NaMg5Cr4Si5O20(AsO4) (#120)
functional: r2SCAN+U
shear modulus: 68 GPa
Young's modulus: 176 GPa

caesium oxide (#87)
functional: r2SCAN+rVV10
energy of formation: -1.13 eV per atom
measured: Cs2O (R-3m): formation enthalpy -345.9 kJ/mol (298 K, thermochemical tables)